How well do first-principles methods describe Zr2Al3 (Fdd2)?

Melting point. Calculations give 1952 K with PET-MAD corrected by r²SCAN, by thermodynamic integration. Experiment gives 1595 °C, or 1868 K (incongruent).

Density. Calculations give 4.7 g/cm³ with DFT (r2SCAN) and 4.72 g/cm³ with r²SCAN+rVV10. Measurements give 4.7 g/cm³ (X-ray density).

Formation energy. Calculations give -0.523 eV/atom with PET-OMAD-S (machine-learned potential), -0.515 eV/atom with MACE-MPA-0 (machine-learned potential), -0.6 eV/atom with hybrid DFT (HSE06), -0.531 eV/atom with BEEF-vdW, -0.585 eV/atom with r²SCAN+D3(BJ)+SOC, -0.573 eV/atom with DFT (r2SCAN), -0.528 eV/atom with DFT-PBEsol, -0.571 eV/atom with r²SCAN+rVV10 and -0.534 eV/atom with PET-OMat-S (machine-learned potential). In the lab it is -298 kJ/mol, or -0.6177 eV/atom (formation enthalpy, orthorhombic Al3Zr2 type (oF40), 298 K, solution calorimetry in liquid Al) and -270 kJ/mol, or -0.57 eV/atom (formation enthalpy, Knudsen effusion).